Computed values

cubic Co3Ni (Pm-3m), at 3 GPa by HISS → net magnetization 1.6 μB per atom
monoclinic NaLiAu2F8 (C2/m), +3.6% isotropic strain within the (001) plane by PBEsol (remark: without LO-TO splitting) → top zone-centre optical mode 589 cm⁻¹
rhombohedral Pb4SSeTe2 (R-3m) by r²SCAN → lattice constant a 4.458 Å, cell parameter along the c axis 43.61 Å, crystallographic density D_x 7.931 g cm⁻³, nearest-neighbor distance averaged over all atoms 3.110 Å
tetragonal MgHg2MnTe4 (P-4m2) by HSE06 (remark: not the ground state) → theoretical band gap 1.0 eV
tetragonal ZnHg2Te3 (I-4m2) by PBEsol+D3(BJ) (remark: doubtful: it includes the strain energy of another functional's geometry) → heat of formation -0.1 eV/atom
Cd4HgTe5 (R3m) by DD-RSH-CAM+SOC → theoretical smallest valence-to-conduction band gap at the same k-point 0.900 eV [measured: Cd4HgTe5 (alloy, F-43m): band gap 1.05 eV (300 K, optical transmission)]
Ba2SrPbPt2O6 (Cm), -1.6% biaxial strain in the (010) plane by HSE06 → theoretical band gap 1.7 eV
MgCN2 (R-3m) by DD-r²SCANH → theoretical smallest valence-to-conduction band gap at the same k-point 7.240 eV
HgSe (C2) by GW (G₀W₀@r²SCAN) → theoretical band gap 1.6 eV [measured: HgSe (F-43m): band gap 0.0 eV (zero-gap material)]
trigonal MgPd3Ag2 (P-3m1) by WC → average volume per atom 16 Å³ per atom
WMo8 (I4/mmm) by EAM (force field) → lowest ω_opt(Γ) (< 0 if imaginary) 120.2 cm⁻¹
orthorhombic VWO5 (Amm2) by HSE06 → theoretical band gap 0.0 eV
orthorhombic Cs2PdH3Cl (Amm2) by r²SCAN → lowest ω_opt(Γ) (< 0 if imaginary) 49.78 cm⁻¹
tetragonal ScAsS (P4/nmm) by HSE06 → average volume per atom 18 Å³ per atom
monoclinic NbV2Ga3 (C2/m) by PET-OMAD-S (machine-learned potential) → K_0 150 GPa
rhombohedral CaYAsS (R3m) by LMBJ → m_h* (harmonic average over directions) 0.476 mₑ